DFT results

1. orthorhombic BiCa2CdP in Cmc2_1, #36: DFT (PBEsol) formation energy -0.79 eV per atom
2. A15 V3Pt in Pm-3n, +2% biaxial strain in the (001) plane, other dimensions held: MEAM (force field) energy relative to the unstrained cell 16.04 meV/atom, mean in-plane stress, positive in tension 8.677 GPa
3. W2CrTe4Se2 in P3m1: hybrid DFT (HSE06) (remark: doubtful: it includes the strain energy of another functional's geometry) formation energy -0.21 eV per atom
4. orthorhombic Co2IrW in Cmcm, #63: DFT (PBEsol) longest distance from W to its first shell of neighbours 2.674 Å
5. LaAg5Se4 in C2/m, +1.6% biaxial strain in the (100) plane, other dimensions held: DFT (r2SCAN) mean distance to the nearest neighbour 2.712 Å, shortest distance from La to its first shell of neighbours 3.016 Å, longest distance from La to its first shell of neighbours 3.093 Å
6. AuCoO2 in P63/mmc: hybrid DFT (HSE06) volume 10.9 Å³ per atom
7. Ba2GaNbO6 in P4/mmm, -1.6% uniaxial strain along [100]: MACE-MPA-0 (machine-learned potential) (remark: without LO-TO splitting) highest zone-center phonon frequency 645 cm⁻¹
8. rhombohedral HgPb4SSe4 in R3m, #160: DFT (r2SCAN) volume 36.0 Å³ per atom
9. monoclinic Hf3S8Zr in C2/m, #12: rev-vdW-DF2 energy relative to the R-3m order 0.007 meV/atom
10. CdZnSeTe in Pmm2: DFT (PBEsol) bulk modulus 52 GPa
11. triclinic CoCu2Sb8 in P-1, #2: LDA (VWN) calculated band gap 0.00 eV
12. orthorhombic F7Mn3Tl in Imma, #74: DFT (r2SCAN) largest spin moment on one atom 4.620 μB
13. trigonal Al5Pt in P-3m1, #164: DFT (r2SCAN) density of states within about 0.2 eV of the Fermi level 0.352 states/eV per atom
14. monoclinic Nb3Se10V in Pm, #6, (001) biaxial strain, ε = +1%: r2SCAN+D3(BJ) lattice constant a 8.217 Å, lattice constant b 4.958 Å, lattice constant c 8.849 Å, density 5.157 g/cm³, mean distance to the nearest neighbour 2.377 Å, shortest distance from Nb to its first shell of neighbours 2.276 Å
15. B2 LaMg in Pm-3m, #221: MS-B86bl volume 31.4 Å³ per atom [experiment: volume 31.05 Å³/atom (diffraction)]
16. Ni4AuIn in C2/m, at 7.5 GPa: vdW-DF-C09 calculated band gap 0.00 eV
17. hexagonal GdIn3Pd2 in P6/mmm, #191: SevenNet-l3i5 (machine-learned potential) bulk modulus 94 GPa
18. monoclinic C2H5O3Re in P2_1/c, #14, under 1.5 GPa: rVV10 (remark: doubtful) mean electron effective mass 4.15 electron masses
19. trigonal Al3Ca3NbO14Sn2 in P321, #150: HSE06+BSE binding energy of the lowest direct exciton 1.112 eV, energy of the lowest bright exciton 3.757 eV, refractive index at 589 nm with excitons 1.946
20. hexagonal Fe3In in P6_3/mmc, #194, FM configuration: LDA (VWN) net magnetic moment 1.63 μB per atom
21. α-Ti in P6_3/mmc, #194, (11-20) biaxial strain, ε = +0.5%: r2SCAN-L volume 17.4 Å³ per atom [experiment: unstrained Ti (P63/mmc): volume 17.66 Å³/atom (diffraction)]
22. rhombohedral FeO3Ru in R3c, #161: CHGNet 0.3.0 (machine-learned potential) (remark: doubtful: it relaxed to a cell whose proportions differ from the given one's by over 8%) elastic constant C44 32.42 GPa, Poisson's ratio (Hill average) 0.413, longitudinal speed of sound in a polycrystal 5.437 km/s, transverse speed of sound in a polycrystal 2.092 km/s, elastic Debye temperature 319.6 K
23. cubic AgGaPdZn in F-43m, #216: DFT (PBEsol) elastic constant C44 62.18 GPa, Poisson's ratio (Hill average) 0.403
24. rhombohedral As7Ga6In in R3, #146: r2SCAN+SOC (remark: doubtful: it includes the strain energy of another functional's geometry) formation energy -0.44 eV per atom